Calculated properties

| Formula | Space group | Case | observed | Method | Remark | Result |
|---|---|---|---|---|---|---|
| MgV2B6 | P6/mmm, #191 | - | - | DFT (r2SCAN) | - | density 4.315 g/cm³; mean distance to the nearest neighbour 1.917 Å; lattice constant a 5.193 Å; lattice constant c 3.148 Å; mean distance from the V site to its 12 nearest neighbours 2.335 Å |
| CuAg5 | Cmmm, #65 | - | - | DFT (r2SCAN) | - | density 10.18 g/cm³; mean distance to the nearest neighbour 2.811 Å; lattice constant a 4.027 Å; lattice constant b 12.05 Å; lattice constant c 4.053 Å; mean distance from the Cu site to its 12 nearest neighbours 2.829 Å |
| TaIr2 | Fd-3m, #227 | - | - | hybrid DFT (HSE06) | - | bulk modulus 330 GPa |
| Ba4PTe2Br | I4/mmm | - | - | hybrid DFT (HSE06) | - | density 4.641 g/cm³; mean distance to the nearest neighbour 3.304 Å; lattice constant a 6.829 Å; lattice constant c 14.05 Å; mean distance from the P site to its 6 nearest neighbours 3.311 Å |
| Ti2ReIr2CoAl2 | P-4m2, #115 | - | - | DFT (PBEsol) | - | elastic constant C13 169.5 GPa; elastic constant C33 361.3 GPa; elastic constant C44 131.2 GPa; Poisson's ratio (Hill average) 0.282; longitudinal speed of sound in a polycrystal 5.761 km/s; transverse speed of sound in a polycrystal 3.173 km/s |
| Hf3NiCo2 | P-3m1, #164 | - | - | PET-OMat-S (machine-learned potential) | - | bulk modulus 150 GPa |
| MgCdHg2Se4 | R3m | - | - | DFT (PBEsol) | - | formation energy -0.54 eV per atom |
| Au2Cu2SnBi | Cmcm, #63 | - | - | DFT (r2SCAN) | - | density of states within about 0.4 eV of the Fermi level 0.337 states/eV per atom |
| TiPdNi2Ge2 | P4mm, #99 | - | - | DFT (PBEsol) | - | bulk modulus 169 GPa |
| Ti2WPt3 | P3m1, #156 | pressurized to 6 GPa | - | DFT (r2SCAN) | - | magnetic moment 0.27 μB per atom |
| Ni9AuSn2 | P-3m1, #164 | - | - | DFT (PBEsol) | - | formation energy -0.06 eV per atom |
| Al8NAs4Sb3 | R3m, #160 | - | - | DFT (r2SCAN) | - | volume 23.6 Å³ per atom |
| Y2Pt4CdGa | P-3m1, #164 | - | - | DFT-LDA | - | density of states within about 0.2 eV of the Fermi level 0.440 states/eV per atom |
| NbCoCu4 | F-43m, #216 | keeping the NbIrCu4 lattice | - | MS1 | - | magnetic moment 0.19 μB per atom |
| Mg2MnTeO6 | P1, #1 | up-up-down spin configuration | - | optB86b-vdW+U | - | largest spin moment on one atom 4.613 μB |
| paramontroseite VO2 | - | -2.4% equibiaxial strain in (010) | - | vdW-DF-C09 | - | magnetic moment 0.33 μB per atom |
| MoNi7 | Fm-3m, #225 | - | - | DFT (r2SCAN) | doubtful: it includes the strain energy of another functional's geometry | formation energy 0.08 eV per atom |
| beta-cristobalite SiO2 | I-42d, #122 | - | SiO2 (amorphous, fused quartz): shear modulus = 31 GPa (293 K); SiO2 (amorphous, vitreous): Young's modulus = 73 GPa (298 K) | rigid-ion Morse (force field) | doubtful | shear modulus (Hill average) 53.05 GPa; Young's modulus (Hill average) 140.2 GPa; elastic constant C11 220.1 GPa; elastic constant C12 60.67 GPa; elastic constant C13 111.5 GPa; elastic constant C33 169.2 GPa |
| SrCrF6 | Fm-3m, #225 | - | - | DFT-LDA | - | magnetic moment 0.25 μB per atom |
| C7H5NO5 | P-1, #2 | +0.75% equibiaxial strain in (001) | unstrained C7H5NO5 (P-1): volume = 9.91 Å³/atom (120 K, diffraction) | HSE06+D3 | - | volume 9.9 Å³ per atom |
| TaP | I41md, #109 | +3% equibiaxial strain in (100) | - | DFT-LDA | - | energy relative to the unstrained cell 28.31 meV/atom; mean in-plane stress, positive in tension 9.963 GPa |
| CGa4Cl6O | R3m, #160 | pressurized to 1 GPa | - | r2SCAN+D3(BJ)-ATM | - | hole mass (harmonic mean over directions) 1.135 m_e |
| YSiO | R-3m, #166 | - | - | DFT (r2SCAN) | - | formation energy -2.41 eV per atom |
| H4NiO2Br2 | C2/m, #12 | - | - | PBEsol+SOC | - | largest spin moment on one atom 1.451 μB; largest orbital moment on one atom, in size 0.111 μB |